DFT results

HSE06 predicts that PbMnF₆ in R3̄ has a volume of 17.3 Å³ per atom.
PBEsol gives CuZrSe₂ in P3̄m1 a volume of 18.4 Å³ per atom.
Experiment gives unstrained Ba2SnO4 (I4/mmm) a volume of 16.17 Å³/atom (diffraction). MS1 gives Ruddlesden-Popper Ba₂SnO₄ in I4/mmm (+4.5% axial strain in the [100] direction) a volume of 17.0 Å³ per atom.
r²SCAN gives Mg₂Pb₃S₃Se₂ in R3̄m ((101̄0) in-plane biaxial strain of +1%) a volume of 24.4 Å³ per atom.
PBEsol gives Au₆LiAg in Cmmm a volume of 16.5 Å³ per atom.
r²SCAN predicts that PtZn₂ in P3̄m1 has a volume of 14.6 Å³ per atom.
r²SCAN gives AgMg₂GaSe₄ in I4̄2m a volume of 25.6 Å³ per atom.
PET-MAD-S 1.6+D3(BJ) (machine-learned potential) gives MgCd₅S₃Se₃ in P3m1 a volume of 26.2 Å³ per atom.
HSE03 gives TaNbInC in P6̄m2 a volume of 15.6 Å³ per atom.
PBEsol gives NiAgCu₃ in Imm2 ((001) in-plane biaxial strain of +1.5%) a volume of 12.4 Å³ per atom.
MS-PBEl predicts that NbVN₂ in P3m1 has a volume of 11.9 Å³ per atom.
PBEsol gives LaCuGa₆ in P4/mmm a volume of 18.2 Å³ per atom.